Simulation summary

At the PBEsol+U level, cubic Ba1 Fe1 Lu1 O6 Sr1 in F4̄3m, no. 216 shows a calculated bandgap of 0.63 eV.

According to MACE-MPA-0 (machine-learned potential), Co3CuAl2 in P3m1 has a bulk modulus B of 142 GPa.

According to r2SCAN+rVV10, monoclinic Pt1 Se4 Ta1 in C2/m, no. 12 has a DOS within ~0.2 eV of EF of 0.520 states/eV per atom.

At the DFT (LDA) level, orthorhombic F6 N1 O2 Pt1 in Cmmm, no. 65 (uniaxial strain ε = +0.8% along [010]) shows a DOS within ~0.2 eV of EF of 0.730 states/eV per atom, a spin polarization near the Fermi level of -55.65 % and a maximum atom-resolved spin moment of 0.418 Bohr magnetons.

According to DFT-PBEsol, monoclinic Ag2 Cu1 Sn9 in C2/m, no. 12 has a mean radius of the first coordination shell around the tin site of 3.286 angstrom.

According to HSE06+D3(BJ), orthorhombic C1 Te2 in Cmce, no. 64 (4 GPa) has a bulk modulus B of 21 GPa.

At the rev-vdW-DF2 level, NbSn2SSe5 in P3m1 (remark: doubtful) shows a cell length c of 18.23 angstrom.

According to DFT-r2SCAN, V2FeCo3 in C2 (+4.5% biaxial strain in the (001) plane) (remark: doubtful) has a total magnetic moment per atom of 0.90 μB per atom.

According to DFT-HSE06, tetragonal Cu2 Li1 Sb1 Se4 in I4̄2m, no. 121 has a calculated bandgap of 0.71 eV.

At the DFT-r2SCAN level, rhombohedral Cd3 Se3 Te2 Zn2 in R3m, no. 160 shows a calculated density of 5.549 g/cm³, a ⟨dNN⟩ of 2.588 angstrom, a unit-cell parameter a of 4.324 angstrom, a cell length c of 53.24 angstrom and a Zn-site bond length averaged over the 4 nearest neighbours of 2.574 angstrom.

At the PET-OMat-S (machine-learned potential) level, orthorhombic Ag3 Mg1 Ni3 Sc5 in Imm2, no. 44 shows an E_form of -0.32 eV/atom.

At the DFT-PBEsol level, hexagonal Ge1 Ni1 V1 in P6̄m2, no. 187 (sheared by +4.5% between the [0001] and [11̄00] axes) shows a DOS within ~0.2 eV of EF of 1.063 states/eV per atom, an average electron speed at the Fermi level of 1.831 10⁵ m/s, an E(ε) − E(0) of 6.577 meV atom⁻¹ and a τ of 3.728 GPa.

According to DFT-HSE06, monoclinic Au1 K1 P1 Rb1 in P2₁/m, no. 11 has a cell volume per atom of 30.2 Å³/atom.

According to rVV10, C6H6GaIO2 in P-1 has an electron effective mass of 2.56 m₀.

At the DD-r2SCANH level, monoclinic Al2 N4 Sn1 Zn1 in Cm, no. 8 shows a calculated bandgap of 3.18 eV.

According to r2SCAN+D3(BJ), TiZrPtS6 in P3m1 (at 1 GPa) has a unit-cell parameter a of 3.532 angstrom, a cell length c of 16.37 angstrom, a calculated density of 4.943 g/cm³, a ⟨dNN⟩ of 2.452 angstrom, a shortest Ti nearest-neighbour distance of 2.444 angstrom and a longest center-to-vertex distance in the Ti coordination polyhedron of 2.446 angstrom.

At the DFT-r2SCAN level, tetragonal ordered In₀.₅Ga₀.₅Sb in P4/mmm, no. 123 shows a unit-cell parameter a of 4.188 angstrom, a cell length c of 5.955 angstrom, a calculated density of 6.807 g/cm³, a ⟨dNN⟩ of 2.961 angstrom, a shortest Sb nearest-neighbour distance of 2.961 angstrom and a longest center-to-vertex distance in the Sb coordination polyhedron of 2.977 angstrom.

At the DFT-r2SCAN level, monoclinic Ir7 Ni3 in C2/m, no. 12 (+2.25% biaxial strain in (001), no Poisson relaxation) shows a DOS within ~0.2 eV of EF of 1.039 states/eV per atom, a spin polarization near the Fermi level of -13.09 % and a maximum atom-resolved spin moment of 0.829 Bohr magnetons.

According to vdW-DF-C09, rhombohedral S2 Sn1 in R3̄m, no. 166 has a cell volume per atom of 22.5 Å³/atom.

According to DFT-PBEsol, tetragonal Bi1 F1 S1 in P4/nmm, no. 129 (at the lattice parameters of YSF) has a C33 of 243.3 GPa, a C44 of 46.72 GPa, a VRH Poisson's ratio of 0.338, a longitudinal acoustic velocity (polycrystalline average) of 5.164 km s⁻¹, a S-wave velocity of the polycrystalline material of 2.555 km s⁻¹ and a Debye temperature from elastic constants of 340.6 K.

According to PET-OMAD-S+D3(BJ) (machine-learned potential), triclinic C₁₆H₄Cl₄N₄ in P1̄, no. 2 (remark: doubtful: it relaxed to a cell whose proportions differ from the given one's by over 8%) has a cell volume per atom of 12.3 Å³/atom. In the lab, C16H4Cl4N4 (P-1) shows a volume of 12.89 Å³/atom (296 K, diffraction).

At the DFT-r2SCAN level, monoclinic Ba1 In2 O4 in P2₁/m, no. 11 (-0.8% isotropic strain within the (100) plane) shows a cell volume per atom of 15.6 Å³/atom. Experiment gives unstrained Ba1 In2 O4 (P21/c) a volume of 14.68 Å³/atom (diffraction).

According to DFT-PBEsol, rhombohedral Na1 O6 Sc1 Sn2 in R3, no. 146 (remark: doubtful) has a hole eff. mass (directional harmonic avg.) of 3.313 m₀.

According to PBEsol+DMFT, RhSn2 in I4/mcm (-2% biaxial strain in the (110) plane) has a largest long-lived d-shell local moment in the paramagnetic state of 0.024 Bohr magnetons, a largest instantaneous d-shell moment m_inst of 1.153 Bohr magnetons and a m*/m_band of 1.055.

According to DFT-r2SCAN, orthorhombic Cd4 Se2 Sn1 Te3 in Imm2, no. 44 (at the lattice parameters of Pb₄SnSe₂Te₃) has a ⟨dNN⟩ of 2.835 angstrom and a Cd-site bond length averaged over the 6 nearest neighbours of 3.221 angstrom.

At the SCAN level, WMnPd4 in P4/mmm (remark: not the ground state) shows a DOS within ~0.2 eV of EF of 0.474 states/eV per atom, a spin polarization near the Fermi level of 3.67 % and a maximum atom-resolved spin moment of 4.089 Bohr magnetons.

According to BLYP, tetragonal ordered Sr₀.₂Ca₀.₈Ag in P4/mmm, no. 123 has a calculated bandgap of 0.00 eV.

At the r2SCAN+D3(BJ) level, triclinic C₈H₁₆N₂O₈S₂ in P1̄, no. 2 (4 GPa) (remark: without LO-TO splitting) shows a highest-frequency Γ mode without LO–TO splitting of 3399 1/cm.

At the HSE12 level, tetragonal Ag8 Ni1 in I4/mmm, no. 139 (+3% isotropic strain within the (001) plane) shows an E(ε) − E(0) of 5.057 meV atom⁻¹ and a mean biaxial stress (tension positive) of 1.755 GPa.

At the PET-MAD-S 1.6 (machine-learned potential) level, tetragonal Ba2 Ca1 Cu2 O8 Tl2 in I4/mmm, no. 139 (uniaxial strain ε = +1.6% along [100]) shows a cell volume per atom of 14.8 Å³/atom. Experimentally, unstrained Ba2 Ca1 Cu2 O8 Tl2 (I4/mmm) has a volume of 14.52 Å³/atom (diffraction).

At the SCAN level, orthorhombic Co1 Ir2 W1 in Ama2, no. 40 (remark: doubtful: it includes the strain energy of another functional's geometry) shows an E_form of -0.29 eV/atom.

At the DFT-PBEsol level, trigonal Cr1 Cu2 Ga1 O4 in P3̄m1, no. 164 (magnetic ordering: 120° spiral) shows a ⟨dNN⟩ of 1.873 angstrom.